Q: What does HSE06 give for cadmium silicon diphosphide (CdSiP2) (I-42d, tetragonal) (-1.5% biaxial strain in (001), no Poisson relaxation)?
A: The theoretical Eg (direct) is 2.056 eV.
In the lab, unstrained CdSiP2 (chalcopyrite, I-42d) shows a smallest direct gap of 2.65 eV (293 K, thermoreflectance).

Task: estimate the TPSSh result for Hg2Zn2TeS3 (Cm).
Answer: theoretical Eg (direct) 0.296 eV

Q: What does rev-vdW-DF2 give for Br5Ca2CdI (Cm, monoclinic) (+2.4% axial strain in the [010] direction)?
A: The theoretical Eg (direct) is 2.768 eV.

Q: What does B1WC give for CsI4K2Rb (P2/m, monoclinic) (under 4 GPa)?
A: The theoretical Eg (direct) is 5.213 eV.

Task: estimate the r2SCANh result for AsIn4P2Sb (P3m1, trigonal).
Answer: theoretical Eg (direct) 0.153 eV

Task: estimate the LDA result for BiCaMgSbSr (Cmc2_1, orthorhombic).
Answer: theoretical Eg (direct) 0.677 eV

Task: estimate the DD-PBE0 result for CaRuCdH6 (Cm) (on the lattice of BaRuCdH6).
Answer: theoretical Eg (direct) 3.212 eV

Q: What does LDA give for diantimony trioxide (Sb2O3) (P31c, trigonal)?
A: The theoretical Eg (direct) is 2.005 eV.
In the lab, Sb2O3 (Pccn) shows a band gap of 3.32 eV (powder, UV-Vis diffuse reflectance).

Task: estimate the LDA result for In2PbF4 (I4/mmm).
Answer: theoretical Eg (direct) 1.845 eV

Q: What does revPBE0 give for Ga4BAs5 (I-4m2) (-1% uniaxial strain along [100])?
A: The theoretical Eg (direct) is 1.831 eV, the E_strained − E_unstrained is 0.918 meV/atom and the applied uniaxial stress (σ > 0 for tension) is -1.410 GPa.

Q: What does HSE06 give for Au2CdSnS3Se (Cm) (on the lattice of Ag2CdSnS3Se)?
A: The theoretical Eg (direct) is 1.336 eV.

Task: estimate the DD-PBE0 result for scheelite strontium tungsten oxide.
Answer: theoretical Eg (direct) 7.288 eV

Q: What does BEEF-vdW give for AsCsHK (P3m1, trigonal) (cell parameters taken from CsKPH)?
A: The theoretical Eg (direct) is 0.894 eV.

Task: estimate the DD-RSH-CAM result for InAlP2 (P-4m2) (+0.5% biaxial strain in the (110) plane).
Answer: theoretical Eg (direct) 2.348 eV
When Al0.5In0.5P (alloy, F-43m) is measured, the smallest direct gap is 2.69 eV (film, 5 K).

Task: estimate the HSE06 result for magnesium aluminium oxide spinel (-1% biaxial strain parallel to (110)).
Answer: theoretical Eg (direct) 7.291 eV

Q: What does GLLB-SC give for zinc blende magnesium telluride (+2.4% biaxial strain parallel to (001))?
A: The theoretical Eg (direct) is 4.256 eV.
In the lab, unstrained MgTe (F-43m) shows a band gap of 3.6 eV.